LDA predicts that rhombohedral germanium(II) telluride has a computed smallest direct gap of 0.547 eV.

LDA gives the (10-11) surface of SnSb2S2Te2 (R-3m) (10.6 Å film) a density of states within about 0.2 eV of the Fermi level of 0.190 states/eV per atom.

PBE gives Li₄AgCl₅ (I4/mmm) an elastic constant C13 of 23.64 GPa, an elastic constant C33 of 41.71 GPa, an elastic constant C44 of 14.82 GPa, a Poisson's ratio (Hill average) of 0.313, a longitudinal speed of sound in a polycrystal of 4.273 km/s and a transverse speed of sound in a polycrystal of 2.228 km/s.

PBEsol predicts that a substitutional iron impurity at the cobalt site in lanthanum cobaltate (R3̄c) (on 1 of 8 sublattice sites) (remark: doubtful) has a density of states within about 0.4 eV of the Fermi level of 0.547 states/eV per atom and a spin polarisation near the Fermi level of -45.20 %.

PET-MAD-S 1.6 (machine-learned potential) predicts that a two-dimensional structure of Sb₄TeS₅ (remark: doubtful: it relaxed to a cell whose proportions differ from the given one's by over 8%) has an energy of formation of -0.2 eV per atom.

SCAN gives the (110) facet of SnSi₂ (I4/mmm) (7.1 Å thick layer) (remark: doubtful: the k-mesh, or the interpolation on it, may be too coarse) a density of states within about 0.2 eV of the Fermi level of 0.398 states/eV per atom.

PBEsol gives the (001) surface of fcc Fe (Fm-3m) (3.5 Å film) (remark: not the ground state) a density of states within about 0.2 eV of the Fermi level of 0.960 states/eV per atom, a spin polarisation near the Fermi level of -49.18 % and a largest spin moment on one atom of 2.777 μB.

PBEsol predicts that neutral interstitial hydrogen in MgZn₇O₈ (P3m1) (48-atom supercell) (remark: doubtful) has a computed widest gap near the Fermi level of 0.582 eV.

LDA predicts that a substitutional boron impurity at the carbon site in 2H-carborundum (on 1 of 18 sublattice sites) (remark: doubtful: it includes the strain energy of another functional's geometry) has a substitution energy of 2.3 eV.

r²SCAN predicts that MgZn₂O₃ (R3) has a lattice constant a of 5.632 Å and a lattice constant c of 15.52 Å.

EAM (force field) predicts that the (100) facet of Cu₃Al₄ (C2/m) (13.0 Å thick layer) has a surface energy of 1.2 J/m².

rev-vdW-DF2 gives Zn substituting for Ge in WGeSi (I4mm) (1 in 9) (remark: doubtful: it includes the strain energy of another functional's geometry) a substitution energy of 0.0 eV.

MACE-MPA-0 (machine-learned potential) gives Mg₂CdPr (Fm3̄m) a volume of 24 Å³ per atom.

PBEsol gives a substitutional copper impurity at the nickel site in lutetium nickel borocarbide (I4/mmm) (25% Cu doping) (remark: doubtful: the average over energy may be far from the value at the Fermi level itself, and can even change the other way) a density of states within about 0.4 eV of the Fermi level of 0.443 states/eV per atom.

PBEsol predicts that the (010) facet of Ta₃CN₂ (Amm2) (9.2 Å thick layer) has a work function of 4.5 eV.

PBE gives VNbN₂ (P3m1) an energy of formation of -0.8 eV per atom.

MACE-MPA-0 (machine-learned potential) predicts that a neutral boron vacancy defect in AlB2-type hafnium diboride (24-atom host supercell, Hf-rich regime) has a defect formation energy of 1.1 eV.

WC predicts that Sr₂HfTiO₆ (I4/m) (remark: doubtful: it includes the strain energy of another functional's geometry) has an energy of mixing from SrTiO3 and SrHfO3 in the I4/mcm structure of 9.513 meV/atom.

PET-OMAD-S (machine-learned potential) gives a neutral platinum vacancy defect in L10 PtPd (-0.75% biaxial (001) strain, 32-atom supercell, Pt-rich conditions) a defect formation energy of 1.5 eV.

GLLB-SC gives Cd₂AsPSe₆ (R3) a computed band gap of 2.0 eV.

PBE predicts that the (0001) facet of α-quartz silicon(IV) oxide (5.5 Å thick layer) has a computed smallest direct gap of 3.474 eV. Experimentally, bulk SiO2 (P42/mnm) has an optical gap of 8.75 eV (single crystal, 290 K, optical absorption threshold).

PBE gives GaAl2PSb2 (P3m1) a volume of 27 Å³ per atom.

PBEsol predicts that Ni₂Au₂In₃Sn₃ (P3m1) has an energy of formation of -0.2 eV per atom.

PBE predicts that the (010) surface of Nb2V2CN3 (Cm) (6.1 Å film) has a density of states within about 0.2 eV of the Fermi level of 0.567 states/eV per atom.

r²SCAN gives BaCaPd4As4 (I4/mmm) a density of states within about 0.4 eV of the Fermi level of 0.385 states/eV per atom and an energy of mixing from BaPd2As2 and CaPd2As2 in the P4/mmm structure of 25.30 meV/atom.

PBE gives AlB₂N₃ (Imm2) a volume of 7 Å³ per atom.

HSE06@PBE predicts that rock-salt zinc monoxide (Fm3̄m) has a computed smallest direct gap of 3.394 eV. Experimentally, ZnO (P63mc) has a band gap of 3.4 eV.

PBEsol gives the (010) facet of chromium(III) tantalate (Cmmm) (6.6 Å thick layer) a mean distance to the nearest neighbour of 1.917 Å, a distance between the film's outermost nuclei of 5.932 Å and a shortest distance between two atoms of 1.866 Å.

PBEsol gives a substitutional tellurium impurity at the phosphorus site (next to 3 Li and 6 Mg) in MgLiP (P6̄2m) (11.1% Te doping) (remark: doubtful) a net spin moment of the cell of 0.330 μB and a largest spin moment on one atom of 0.023 μB.

PBEsol+D3(BJ) predicts that the (100) facet of NaAgO₂ (C2/m) (5.6 Å thick layer) has an ionization potential of 5.5 eV.

LDA predicts that the (100) surface of Mn2SiGe (P21) (13.7 Å film) has a net moment of 0.7 μB per atom.

PBE gives GeSi₂N₄ (Pm) a mean distance from Ge to its 4 nearest neighbours of 1.837 Å.